Simulation summary

In<sub>3</sub>Al<sub>4</sub>P<sub>4</sub>As<sub>3</sub> in #160
functional: GGA-PBEsol
cell volume per atom: 23.5 Å³ per atom

MnZn<sub>6</sub>CoN<sub>2</sub> in #139
functional: TM
remark: doubtful
cell volume per atom: 12.6 Å³ per atom

Sn2HfSiO8 in Cmmm
functional: r²SCAN+rVV10
formation energy: -2.57 eV per atom

ordered YP<sub>0.25</sub>Sb<sub>0.75</sub> in #65
functional: r²SCAN
frequency of the lowest Γ-point optical mode (negative values denote imaginary frequencies): 74.58 cm^-1

TaAlRu<sub>4</sub> in #216
functional: r²SCAN+rVV10
cell volume per atom: 14.9 Å³ per atom

Ni<sub>2</sub>In in #227
functional: PBEsol+DMFT
maximum long-time d-shell magnetic moment in the paramagnetic phase: 0.187 μ_B
largest instantaneous d-shell magnetic moment: 1.013 μ_B
quasiparticle mass enhancement factor m*/m<sub>b</sub>: 1.714

Fr<sub>2</sub>Se<sub>3</sub> in #36
functional: r²SCAN
lattice parameter along the a axis: 8.134 Å
unit cell dimension b: 11.91 Å
cell parameter along the c axis: 8.500 Å
ρ<sub>calc</sub>: 5.508 g/cc
average distance from each atom to its closest neighbor: 2.899 Å
mean nearest-neighbor distance d<sub>NN</sub>(Se): 2.380 Å

ordered Cd<sub>0.25</sub>Zn<sub>0.75</sub>Se<sub>0.75</sub>Te<sub>0.25</sub> in #25, uniaxial strain ε = -1.2% along [010]
functional: GGA-PBEsol
strain energy E<sub>s</sub>: 0.753 meV/atom
uniaxial tensile stress (negative in compression): -0.804 GPa

BaNi<sub>2</sub>Pb<sub>2</sub>O<sub>7</sub> in #139
functional: r²SCAN+rVV10
remark: not the ground state
formation energy: -1.39 eV per atom

Ga2AlP3 in Cmc21
functional: r²SCAN
low-frequency dielectric constant: 10.6

Ag<sub>2</sub>Au<sub>2</sub>SnPbO<sub>4</sub> in #5, ε<sub>biax</sub> = +1% in the (001) plane, all other strains zero
functional: HSE06
computed band gap: 1.63 eV

TaAs in #109
functional: r²SCAN
remark: without LO-TO splitting
highest phonon wavenumber at q = 0 (without LO–TO splitting): 258 cm^-1
measured: highest zone-centre phonon = 260.9 cm⁻¹ (non-centrosymmetric body-centred tetragonal, single crystal, 300 K, polarized Raman scattering)